Simulation summary

crystal	space group	case	lab value	theory	volume [Å³/atom]
Na₃Ag₂Cl₅	C2/m, monoclinic	-	-	AM05	22.0
Y₃TlZnP₄	P4̄3m, cubic	-0.8% uniaxial strain along [111]	-	PBE	30.2
Li₄BaSe₂I₂	P4/mmm, tetragonal	-	-	PBEsol	29.1
Y2GaSn2As	Amm2	-	-	PET-OMAD-S (machine-learned potential)	23.0
CdZn2SSe2	P3m1	-	-	r²SCAN	23.6
IrO₂	P4₂/mnm, tetragonal	-2% uniaxial strain along [110]	unstrained IrO2 (P42/mnm): volume = 10.68 Å³/atom (diffraction)	PBEsol	10.4
HfZr2TiO8	I-42m	-1.6% uniaxial strain along [001]	-	PBE	11.1
Ni₃Cu₄	I4/mmm, tetragonal	at 8 GPa	-	MACE-MPA-0 (machine-learned potential)	11.0
SrTiSi₂	Pmc2₁, orthorhombic	-	-	PBEsol	21.8
SiO₂	P3₁21, trigonal	at 9 GPa	SiO2 (P3221) at ambient pressure: volume = 12.54 Å³/atom (diffraction)	PBE	11.2
InGaSSe	P6̄m2, hexagonal	-3% uniaxial strain along [0001]	-	SevenNet-0+D3(BJ) (machine-learned potential)	25.2
ordered Si₀.₅Sn₀.₅	Cm, monoclinic	-1% uniaxial strain along [010]	-	GFN1-xTB (tight binding)	26.7